Hg₅Se₂Te₃ in C2, -1.5% biaxial strain parallel to (001) | PBE | calculated band gap: 0.00 eV
ZrSiO₄ in P321, fixed GeSiO₄ cell | optB88-vdW | calculated band gap: 4.35 eV [experiment: unstrained ZrSiO4 (amorphous): band gap = 6.0 eV]
Y3Ti3Al2C2 in P4mm, +1.5% biaxial strain in the (100) plane | r2SCAN | calculated band gap: 0.00 eV
LaScBr4Cl2 in Pm, -1.5% uniaxial strain along [001] | LDA (remark: doubtful: the cell may not be fully relaxed) | calculated band gap: 2.21 eV
Sb2Se3 in Pnma | HSE06@PBE (remark: doubtful: the k-points may have missed a band edge, or a crossing of bands) | calculated band gap: 1.24 eV [experiment: band gap = 1.2 eV (orthorhombic, 0 K, approximate)]
SnS₂ in Fd3̄m | HSE06@PBE | calculated band gap: 2.02 eV [experiment: SnS2 (hexagonal, P-3m1): band gap = 2.22 eV (300 K)]
LiFeSb in P4/nmm | r2SCAN | calculated band gap: 0.00 eV
BaPO₃ in P2₁/c | PBE | calculated band gap: 5.33 eV
MoGe in P6/mmm, fixed FeGe cell | r2SCAN | calculated band gap: 0.00 eV
In2ScAlO6 in P4/mmm, on the lattice of La2ScAlO6 | HSE06 | calculated band gap: 0.00 eV
KLaHf₂O₆ in Amm2 | GW (G₀W₀@PBEsol) | calculated band gap: 5.38 eV
MgZn₅S₆ in Cm | HSE06@PBE | calculated band gap: 3.32 eV
Cd₄SSe₂Te in Pm, uniaxial strain ε = -1.5% along [010] | HSE06@PBE | calculated band gap: 0.88 eV
chalcopyrite AgAlSe₂ in I4̄2d, at p = 6 GPa | HSE06@PBE | calculated band gap: 2.41 eV [experiment: AgAlSe2 (I-42d) at ambient pressure: band gap = 2.5 eV]
Li4YTaO6 in C2 | GW (G₀W₀@PBE) | calculated band gap: 5.92 eV
PdPtGe in Amm2, shear strain of +5.4% between the [010] and [001] directions | LDA | calculated band gap: 0.00 eV
LiCoOSe in R3m, at p = 1.5 GPa | PBE+U | calculated band gap: 1.36 eV
WS₃ in P6/mmm | SCAN | calculated band gap: 0.00 eV
cubic BaTiO3 in Pm-3m, +1% uniaxial strain along [110], other dimensions held | vdW-DF-cx | calculated band gap: 1.72 eV [experiment: unstrained BaTiO3 (Pm-3m): band gap = 3.41 eV (thermal gap from high-temperature equilibrium conductivity (above 600 C), conductivity minimum vs PO2)]
Bi₂Te₂Se, two-dimensional (2D) nanosheet, in-plane εxx = εyy = +1.5% | HSE06@PBE | calculated band gap: 1.22 eV
CoNi₄Cu₅ in P6̄m2, -0.75% biaxial strain parallel to (0001) | PBE (remark: doubtful) | calculated band gap: 0.00 eV
BiSbS₃, two-dimensional (2D) nanosheet | LDA | calculated band gap: 0.72 eV
B2 RbBr | GW (G₀W₀@PBE) | calculated band gap: 6.49 eV [experiment: RbBr (rocksalt, Fm-3m): band gap = 7.4 eV]
IrPdGe in P4/nmm | LDA (VWN) | calculated band gap: 0.00 eV
La₂ScIn₉ in P3̄m1 | LDA | calculated band gap: 0.00 eV
Cd2Si2S3Te3 in C2/m | LDA | calculated band gap: 0.00 eV
In₅SbSe₂Te₇ in P3m1 | rVV10 | calculated band gap: 0.00 eV
HfZrSnS₆ in P3m1, +0.75% biaxial strain parallel to (0001) | vdW-DF-cx | calculated band gap: 0.71 eV
pyrite FeS₂ | r2SCAN | calculated band gap: 0.60 eV
WMoAsP in Pmm2 | PBE | calculated band gap: 0.00 eV
Ga2SeS in P-6m2, at 3 GPa | GW (G₀W₀@PBEsol) | calculated band gap: 1.71 eV
cubic ZrO2 in Fm-3m | HSE06 | calculated band gap: 4.96 eV [experiment: band gap = 5.8 eV (cubic fluorite, indirect)]